CsSrClI2 (P4/mmm) | PBE | formation energy per atom: -1.95 eV per atom
TiCo3 (I4/mmm, No. 139) | PBEsol | average volume per atom: 11.3 Å3/atom; vs lab value: TiCo3 (Pm-3m): volume = 11.38 Å³/atom (diffraction)
W3MnCo4P4 (Pm, No. 6), biaxial ε_∥ = +1.6%, (010) plane | MACE-MPA-0 (machine-learned potential) | average volume per atom: 11.9 Å3/atom
ScAlBN3 (P3m1, No. 156) | PET-OMat-S (machine-learned potential) | formation energy per atom: -0.98 eV per atom
V2CN (P4/mmm), -0.8% biaxial strain in the (110) plane | PBE | relative change in the (110) interplanar spacing: 0.365 %
SrGeTeS6 (P312, No. 149) | r2SCAN | a-axis length: 6.273 Å | c lattice constant: 6.586 Å | ρ: 3.553 g/cm^3 | mean nearest-neighbour distance: 2.464 Å
Li8SnO6 (P6_3cm, No. 185) | LDA | formation energy per atom: -2.07 eV per atom
CaPd5 (P6/mmm, No. 191), under +1.5% shear between [11-20] and [0001] | PBE | density of states N(E) averaged over approximately E_F ± 0.2 eV: 0.849 states/eV per atom
Ge5Si9 (Cm, No. 8) | Tersoff (force field) | Debye characteristic temperature from elastic data: 476.3 K
ZrNb2Si3O12 (P1) | SevenNet-l3i5+D3(BJ) (machine-learned potential) | bulk modulus B: 37 GPa
Pb4SeTe3 (R-3m, No. 166), +3% axial strain in the [11-20] direction | GFN1-xTB (tight binding) | average volume per atom: 29.2 Å3/atom
WMo3Se7Te (P3m1, No. 156) | GFN1-xTB (tight binding) | theoretical VBM–CBM gap: 0.92 eV
FeCoAl2 (Fm-3m, No. 225) | PBE | a-axis length: 5.718 Å | ρ: 5.994 g/cm^3 | mean nearest-neighbour distance: 2.476 Å
wurtzite SiC, under an applied pressure of 10 GPa | PW91 | theoretical minimum vertical band gap: 4.054 eV; vs lab value: SiC (cubic, F-43m) at ambient pressure: smallest direct gap = 6.0 eV (300 K)
ZrWSb2O2 (Cm) | PBE | formation energy per atom: -1.00 eV per atom
Ba2ZrSnO6 (P4/mmm, No. 123), P4/mmm ordered phase, 33% dissimilar pairs | HSE03 (remark: doubtful: it includes the strain energy of another functional's geometry) | ΔE vs. Fm-3m order: 15.08 meV per atom
Ba2PbZrO6 (P4/mmm, No. 123) | PBEsol | CBM effective mass: 0.30 m_0
Mo2WS9 (P-3m1, No. 164) | PBEsol | formation energy per atom: -0.03 eV per atom
GeSb2SeTe3, ultrathin sheet, both in-plane lattice constants changed by -1.2% | PW91 | CBM effective mass: 0.11 m_0
GeP, ultrathin sheet | LDA | softest optical mode frequency at q = 0 (negative if unstable): 63.88 cm^-1
LaTaO4 (Cmc2_1, No. 36), biaxial ε_∥ = +0.5%, (001) plane | LDA | maximum distance from La to its first-shell neighbors: 2.893 Å
CsPd2F5 (Imma, No. 74) | PBE | average volume per atom: 18.4 Å3/atom; vs lab value: volume = 17.03 Å³/atom (diffraction)
TaSe2, sheet, +2% biaxial strain in its plane | r2SCAN | WF: 5.61 eV
InGaAsSb (Pmm2, No. 25) | WC | softest optical mode frequency at q = 0 (negative if unstable): 47.19 cm^-1